Simulation summary

| compound | symmetry | system | functional | remark | result | experiment |
|---|---|---|---|---|---|---|
| Ta$_{2}$TiC$_{3}$ | No. 47 | - | r2SCAN meta-GGA | - | a 3.128 Å; b-axis lattice constant 4.425 Å; c-axis length 9.371 Å | - |
| Sn$_{2}$PtSe$_{6}$ | No. 12 | - | r2SCAN+rVV10 | - | a 13.72 Å; b-axis lattice constant 3.799 Å; c-axis length 8.810 Å; crystallographic density D$_{x}$ 6.743 g/cc; mean nearest-neighbor separation 2.600 Å; conventional unit cell angle β 103.6 deg | - |
| wolframite-type MgWO4 | P2/c | Rh substituting for W, 1 in 8 | HSE06 hybrid DFT | - | a 4.680 Å; b-axis lattice constant 5.670 Å; c-axis length 4.931 Å; average distance from the impurity site to the 6 nearest atoms 1.919 Å; ΔV$_{atom}$/V$_{atom}$ -0.227 % | - |
| Hf$_{2}$MnIr | No. 225 | Cu$_{\mathrm{Ir}}$, 1 in 8 | rev-vdW-DF2 | doubtful: it includes the strain energy of another functional's geometry | substitution energy E$_{sub}$ 2.05 eV | - |
| BaPdI$_{4}$O$_{12}$ | No. 1 | Sn$_{\mathrm{I}}$ (site 3 of 4), 25% Sn | DD-RSH-CAM | doubtful | calculated width of the largest electronic gap close to E$_{F}$ 2.872 eV | undoped BaPdI4O12 (P1): band gap = 1.97 eV (UV-vis diffuse reflectance) |
| Sr2PbO4-type Cd$_{2}$SnO$_{4}$ | - | Au$_{\mathrm{Sn}}$, 1 in 4 | r2SCAN+rVV10 | - | net spin magnetization integrated over the cell 0.938 μ_B; maximum atom-resolved spin moment 0.370 μ_B | - |
| Ni$_{10}$PbSiAs$_{2}$ | No. 139 | - | OFR2 | doubtful: it includes the strain energy of another functional's geometry | formation energy referenced to the P4/mmm phases of Ni$_{5}$PbAs and Ni$_{5}$SiAs 22.02 meV/atom | - |
| MoIr$_{2}$Al | No. 123 | - | r2SCAN+SOC | - | density of states within about 0.4 eV of the Fermi energy 0.344 states/eV per atom | - |
| Ir2Si | Pnma | As substituting for Si, 1 in 8 | GGA-PBEsol | - | density of states within about 0.4 eV of the Fermi energy 0.508 states/eV per atom | - |
| ScHf$_{4}$Zn$_{5}$(110) | No. 123 | 6.9 Å film | r2SCAN meta-GGA | - | calculated band gap E$_{g}$ 0.00 eV | - |
| Ni3GeSi2 | P21/m | neutral Ge vacancy, 24-atom cell, from the pure elements | GGA-PBEsol | - | defect formation enthalpy ΔH$_{f}$ 1.25 eV | - |
| Cd4SSe3 | Pm | - | B3LYP | - | calculated width of the largest electronic gap close to E$_{F}$ 1.849 eV; calculated HOMO-LUMO energy gap ΔE$_{HL}$ 1.849 eV | - |
| ordered Cd$_{0.8}$Zn$_{0.2}$S$_{0.2}$Se$_{0.8}$ | No. 160 | S$_{\mathrm{i}}^{0}$, 30-atom cell | LC-ωPBE | - | calculated width of the largest electronic gap close to E$_{F}$ 6.278 eV; calculated HOMO-LUMO energy gap ΔE$_{HL}$ 6.278 eV | - |
| VMnIr$_{2}$ | No. 123 | Ru$_{\mathrm{Ir}}$, 1 in 16 | r2SCAN meta-GGA | doubtful | a 3.871 Å; c-axis length 3.621 Å; average distance from the impurity site to the 12 nearest atoms 2.675 Å; ΔV$_{atom}$/V$_{atom}$ -0.115 % | - |
| BaFe$_{2}$H$_{6}$ | No. 191 | - | r2SCAN meta-GGA | - | heat of formation -0.26 eV atom⁻¹ | - |
| Sc$_{3}$FeC$_{4}$(010) | No. 71 | 10.8 Å film | GGA-PBEsol | - | density of states within about 0.2 eV of the Fermi energy 0.538 states/eV per atom; spin polarisation of the electronic states near the Fermi level -11.73 %; maximum atom-resolved spin moment 0.398 μ_B | - |
| BeCdSe$_{2}$(010) | No. 26 | 13.9 Å film | PBEsol+D3(BJ) | - | ionisation energy 5.43 eV | - |
| Ta$_{3}$Te$_{4}$(0001) | No. 176 | 5.3 Å film | r2SCAN meta-GGA | - | surface energy per unit area 0.69 J m-2 | - |
| GaPSSe$_{3}$ | No. 1 | - | HSE06 hybrid DFT | - | a 5.808 Å; b-axis lattice constant 5.912 Å; c-axis length 6.126 Å | - |
| ordered In$_{0.5}$Ga$_{0.5}$As$_{0.5}$P$_{0.5}$ | No. 1 | - | HSE06 hybrid DFT | - | isotropic aggregate V$_{S}$ 2.539 km/s; Θ$_{D}$ (elastic) 286.9 K | - |
| MoPt$_{2}$Si$_{3}$ | No. 26 | vanadium at the Mo position, 1 in 4 | MACE-MPA-0 (machine-learned potential) | - | substitution energy E$_{sub}$ 0.08 eV | - |
| Sr$_{3}$InO(11-20) | No. 194 | 10.9 Å film | r2SCAN meta-GGA | - | work function 3.08 eV | - |
| MgPd$_{5}$Ga | No. 123 | - | mBEEF | - | density of states within about 0.4 eV of the Fermi energy 0.686 states/eV per atom | - |
| RbAmO$_{2}$F$_{2}$(11-20) | No. 166 | 6.3 Å film | GGA-PBEsol | - | total magnetic moment per atom 0.67 μ_B/atom | - |
| MnV$_{5}$B$_{8}$ | No. 5 | - | GGA-PBEsol | - | density of states within about 0.4 eV of the Fermi energy 0.473 states/eV per atom; spin polarisation of the electronic states near the Fermi level 8.39 %; maximum atom-resolved spin moment 0.985 μ_B; formation energy referenced to the Immm phases of Mn$_{3}$B$_{4}$ and V$_{3}$B$_{4}$ -0.973 meV/atom | - |
| ordered Ta$_{0.5}$Nb$_{1.5}$TiPt | No. 5 | - | vdW-DF-C09 | - | density of states within about 0.4 eV of the Fermi energy 0.794 states/eV per atom | - |
| Zr$_{2}$WCr$_{3}$ | No. 166 | - | PET-OMat-S (machine-learned potential) | - | elastic stiffness coefficient c$_{44}$ 56.60 GPa; largest normal-mode wavenumber at the simulation cell's Brillouin-zone center 327.2 cm-1; ν$_{VRH}$ 0.343; polycrystalline longitudinal sound velocity 5.292 km/s; isotropic aggregate V$_{S}$ 2.588 km/s; Θ$_{D}$ (elastic) 343.4 K | - |
| TaMo(100) | No. 129 | 4.8 Å film | HSE12s | - | work function 3.71 eV | - |
| ZrCuIn | F-43m | - | GGA-PBEsol | - | reflectance (589 nm) 51.88 %; refractive index at a wavelength of 589 nm 4.080; optical extinction coefficient at a wavelength of 589 nm 2.847 | - |
| CuAlSeTe | No. 24 | S$_{\mathrm{Se}}$, 1 in 8 | r2SCAN meta-GGA | - | calculated width of the largest electronic gap close to E$_{F}$ 1.193 eV; calculated HOMO-LUMO energy gap ΔE$_{HL}$ 1.193 eV | - |
| Ga$_{7}$P$_{2}$As$_{3}$Sb$_{2}$ | No. 160 | N$_{\mathrm{P}}$ (site 1 of 2), 25% N | HSE06 hybrid DFT | - | calculated width of the largest electronic gap close to E$_{F}$ 0.202 eV; calculated HOMO-LUMO energy gap ΔE$_{HL}$ 0.202 eV | - |
| CaTiIrGa | No. 216 | - | AM05 | - | harmonic average of the effective mass of holes over crystal directions 1.047 mₑ | - |